Computed values

Calculations on HgIn4As4Se [R3m] with HSE06 with spin-orbit coupling where it matters, over all directions yield a CBM effective mass of 0.03 m_0.
Calculations on MgInGaTe4 [I-4] with r2SCAN yield a ρ of 5.00 g/cm^3, a decomposition energy ΔEd (compound minus competing phases) of 10 meV atom⁻¹ and an E_coh of 2.90 eV atom⁻¹.
With r²SCAN+rVV10, we obtain for Cd3AsCl3 [Pnma] a bulk modulus B0 of 36 GPa.
With phonons alone in PBEsol, with the spins held in order, at 300 K, we obtain for Fe6BP [C2] a phonon-limited electron MFP at room temperature of 3.4 nm and a ρph(300 K) of 84.52 μΩ·cm.
With r2SCAN, we obtain for YOs2Si2 [I4/mmm] a cell volume per atom of 16.7 A^3/atom.
Calculations on AlV3O9 [C2/c] (gap: HSE06) with r²SCAN+rVV10 with the gap of HSE06, with independent particles yield a thickness needed to block 193 nm light to OD 3 of 92 nm, a real part of the film's complex refractive index at 193 nm of 1.81 and a k_film(193 nm) of 1.16.
With r²SCAN+U with the gap of HSE06, with independent particles, we obtain for Ba3FeMoO7 [I4mm] a k_film(248 nm) of 0.97 and a real part of the film's complex refractive index at 248 nm of 2.05.
Calculations on RbInO2 [R-3m] with r2SCAN yield a LTC in the direction of easiest heat flow at room temperature from the phonon Boltzmann equation at the r2SCAN level of 9.25 W/mK.
Calculations on LaNi5H7 [P63mc] with r2SCAN (remark: the magnetic order is undecided) yield a magnetic moment per atom of 0.00 μB/atom.
With r2SCAN, we obtain for the (011) surface of YSb5O14 [Pnma] an ionization energy of 6.66 eV.
With r²SCAN+U, we obtain for Na5Cu3(HAsO4)(AsO4)3 [P1] an E_form of -1.58 eV atom⁻¹.
With r²SCAN+rVV10, we obtain for Rb2Zn3SiP4 [Ibam] a ρ of 3.90 g/cm^3, a decomposition energy ΔEd (compound minus competing phases) of -10 meV atom⁻¹ and an E_coh of 3.07 eV atom⁻¹.
With r2SCAN, we obtain for the (0001) surface of MnTi2S6 [P-31m] an ionization energy of 6.05 eV.
Calculations on eskolaite (chromium sesquioxide) with r²SCAN+U yield a cell volume per atom of 9.7 A^3/atom. Measurements on it find a volume of 9.64 Å³/atom (diffraction).
With r2SCAN, we obtain for a (0 1 1)-oriented Ba3Ge2B6O16 surface [P-1] a surface energy per unit area of 0.63 J/m².
With r2SCAN, we obtain for CdBeSe2 [I-42d] a lattice thermal conductivity κa at room temperature from r2SCAN BTE calculations of 7.65 W/mK, a component of the lattice thermal conductivity tensor along b at room temperature (DFT-r2SCAN, BTE) of 7.65 W/mK, a lattice contribution to the c-axis thermal conductivity at room temperature from Boltzmann transport theory at the r2SCAN level of 6.29 W/mK, a mean free path above which phonons carry half of the heat at room temperature (Boltzmann transport, r²SCAN) of 163.3 nm, a direction-averaged phonon thermal conductivity of the isotopically pure crystal at room temperature from the Boltzmann transport equation with r2SCAN of 7.40 W/mK and a τ_4ph⁻¹/τ_tot⁻¹ for heat-carrying modes (r2SCAN-BTE, T = 300 K) of 10.4 %.
Calculations on a (0 1 0)-oriented ordered Ga0.75Al0.25N surface [Pmn21] with r2SCAN yield a surface energy per unit area of 1.89 J/m².
Calculations on zinc blende magnesium monosulfide with HSE06 yield a theoretical lowest direct bandgap of 4.52 eV, a ρ of 2.06 g/cm^3 and a decomposition energy ΔEd (compound minus competing phases) of 22 meV atom⁻¹. Measurements on MgS (Fm-3m) find a density of 2.68 g/cm³ (pycnometry).
Calculations on Ag2SiTe2Se [Cmc21] with r²SCAN+rVV10 yield a ρ of 5.74 g/cm^3, a decomposition energy ΔEd (compound minus competing phases) of 69 meV atom⁻¹ and an E_coh of 3.26 eV atom⁻¹.
With r²SCAN+U, we obtain for Mn5V4O12 [C2/c] an E_form of -2.29 eV atom⁻¹.
With HSE06, we obtain for MgMnGa4Se8 [P-4] a theoretical band-gap energy of 2.79 eV.
With r2SCAN, we obtain for YAl3O6 [C2/c] an elastic shear modulus of 90 GPa and an elastic modulus (E) of 230 GPa.
Calculations on Fe2Pd5 [I4/mmm] with r2SCAN yield a cell volume per atom of 14.3 A^3/atom.
Calculations on a (0 0 1)-oriented Mn5O8 surface [C2/m] with r²SCAN+U yield a surface energy per unit area of 1.17 J/m².